Calculated properties

formula; symmetry; case; functional; remark; result; experimental value
Ca2Ag7AuP4; Pm; -; mBEEF; -; theoretical energy gap 0.0 eV; -
MnCl2; No. 4; keeping the CrCl2 lattice; rVV10; -; theoretical energy gap 1.6 eV; -
SnTiSr3O7; No. 107; -; HSE06; -; mean atomic volume 14 Å^3/atom; -
Ca2CrO3I; P4/nmm; on the lattice of Ca2CrO3Br; HSE06+D3(BJ); -; electron effective mass 1.55 m0; -
Ir2InB; Cmcm; -; mBEEF; doubtful: the average over energy may be far from the value at the Fermi level itself, and can even change the other way; average DOS within approximately ±0.2 eV of the Fermi level 0.305 states/eV per atom; -
Au4V; No. 12; biaxial ε∥ = -0.8%, (001) plane; HSE06; -; "average DOS within approximately ±0.4 eV of the Fermi level 0.228 states/eV per atom; highest spin moment of any atom 2.561 μ_B; strain-induced change in total energy 1.031 meV atom⁻¹; ⟨σ∥⟩ (tension positive) -1.257 GPa"; unstrained Au4V (I4/m): ordered moment = 1 μB (for V, pulsed-field magnetization)
Cd2Mg2SeTe3; No. 38; -; SOGGA; -; mean atomic volume 32 Å^3/atom; -
Sn2CdMgPb2Se6; No. 5; -; HSE06; -; mean atomic volume 26 Å^3/atom; -
Au2Ba; No. 191; -; PBEsol; -; Debye temperature (elastic) 143.7 K; -
Ti5Fe; C2/m; -; SevenNet-l3i5 (machine-learned potential); -; wavenumber of the lowest-lying optical phonon at the Brillouin zone centre (negative if imaginary) 87.44 cm⁻¹; -
URhIn; P-62m; -; MACE-MPA-0 (machine-learned potential); -; mean atomic volume 21 Å^3/atom; -
Pb4GeS5; No. 79; -; LDA; -; hole eff. mass (directional harmonic avg.) 0.282 m0; -
RhMn3Nb2; No. 194; -; HSE06; -; heat of formation 0.7 eV per atom; -
Pt6Hf2C; No. 225; -; WC; -; average DOS within approximately ±0.2 eV of the Fermi level 0.696 states/eV per atom; -
SnHfS4; No. 164; keeping the HfTiS4 lattice; HSE06+D3(BJ); -; electron effective mass 0.60 m0; -
Ni2InSn3; P42/mcm; -; r²SCAN+rVV10; -; heat of formation -0.2 eV per atom; -